{"formula": "orthorhombic LiMgIn3P4", "sg": "I222", "xc": "r²SCAN+rVV10", "atomic volume [A^3/atom]": 23.0}
{"formula": "orthorhombic GeSi5", "sg": "Pbam", "xc": "r2SCAN", "atomic volume [A^3/atom]": 21.1}
{"formula": "rhombohedral Tb4YN3", "sg": "R3m", "xc": "r2SCAN", "atomic volume [A^3/atom]": 19.5}
{"formula": "triclinic Ag2NOF7", "sg": "P1", "xc": "r²SCAN+rVV10", "atomic volume [A^3/atom]": 13.1}
{"formula": "rhombohedral ScGaRh2O6", "sg": "R3", "xc": "r2SCAN", "atomic volume [A^3/atom]": 10.7}
{"formula": "orthorhombic Hf2Zr6Ta2O21", "sg": "Ima2", "xc": "r2SCAN", "atomic volume [A^3/atom]": 10.9}
{"formula": "monoclinic CuHgInTe3", "sg": "P21", "xc": "HSE06", "atomic volume [A^3/atom]": 32.1}
{"formula": "tetragonal VSbO4 (vanadium antimonate)", "sg": "I41/amd", "xc": "r²SCAN+rVV10", "atomic volume [A^3/atom]": 13.4}
{"formula": "trigonal Tl2SrSb4Si4O20", "sg": "P-31m", "xc": "r²SCAN+rVV10", "atomic volume [A^3/atom]": 15.3}
{"formula": "orthorhombic CsYZnTe3", "sg": "Cmcm", "expt.": "volume 35.46 Å³/atom (153 K, diffraction)", "xc": "r2SCAN", "atomic volume [A^3/atom]": 36.9}
{"formula": "RbTcN2", "sg": "Cmce", "xc": "r2SCAN", "atomic volume [A^3/atom]": 19.4}
{"formula": "tetragonal Zr3O4", "sg": "P-4m2", "xc": "r2SCAN", "atomic volume [A^3/atom]": 11.8}
{"formula": "tetragonal Zn10Si9As16Te4", "sg": "I-4", "xc": "r²SCANh", "atomic volume [A^3/atom]": 22.6}
{"formula": "NiPt2In6", "sg": "I4/mmm", "xc": "r2SCAN", "atomic volume [A^3/atom]": 21.1}
{"formula": "LiAsSe2", "sg": "Cc", "expt.": "volume 21.74 Å³/atom (100 K, diffraction)", "xc": "r²SCAN+rVV10", "atomic volume [A^3/atom]": 21.9}
{"formula": "orthorhombic W2SiS6", "sg": "Aem2", "xc": "optB86b-vdW", "atomic volume [A^3/atom]": 22.6}
{"formula": "type-I clathrate Ba4Pd3Si20", "xc": "r2SCAN", "atomic volume [A^3/atom]": 20.7}
{"formula": "KCo2Ge2", "sg": "I4/mmm", "xc": "r2SCAN", "atomic volume [A^3/atom]": 19.4}
{"formula": "Co5Be3GeSi", "sg": "P4/nmm", "xc": "r2SCAN", "atomic volume [A^3/atom]": 9.5}
{"formula": "Ag2InBSe4", "sg": "I-4", "xc": "r2SCAN", "atomic volume [A^3/atom]": 23.5}
{"formula": "tetragonal KCu3AuTe2", "sg": "P4/nmm", "xc": "r2SCAN", "atomic volume [A^3/atom]": 22.5}
{"formula": "triclinic AgZnSi3AsP4", "sg": "P1", "xc": "r2SCAN", "atomic volume [A^3/atom]": 19.7}
{"formula": "rhombohedral Mg5Re2H12", "sg": "R-3m", "xc": "r2SCAN", "atomic volume [A^3/atom]": 9.7}
{"formula": "hexagonal Re2Os", "sg": "P63/mmc", "xc": "r²SCAN+rVV10", "atomic volume [A^3/atom]": 14.4}
{"formula": "Heusler Ni2ZnGe", "xc": "r2SCAN", "atomic volume [A^3/atom]": 11.8}
{"formula": "MoCrAlB2", "sg": "Cmcm", "xc": "r2SCAN", "atomic volume [A^3/atom]": 10.4}
{"formula": "monoclinic Ga4GeSi2As6Se3", "sg": "C2", "xc": "r2SCAN", "atomic volume [A^3/atom]": 23.3}
{"formula": "tetragonal ordered Ga0.5Al0.5Bi", "sg": "P-4m2", "xc": "r2SCAN", "atomic volume [A^3/atom]": 32.2}
{"formula": "orthorhombic Ti3NiN", "sg": "Cmcm", "xc": "r2SCAN", "atomic volume [A^3/atom]": 12.7}
{"formula": "YRhSe2S", "sg": "Pnma", "xc": "HSE06+D3", "atomic volume [A^3/atom]": 18.8}
{"formula": "phenacite-type germanium nitride", "xc": "HSE06", "atomic volume [A^3/atom]": 12.3}
{"formula": "tetragonal AuI (gold(I) iodide)", "sg": "P42/ncm", "expt.": "volume 32.48 Å³/atom (diffraction)", "xc": "r2SCAN", "atomic volume [A^3/atom]": 34.6}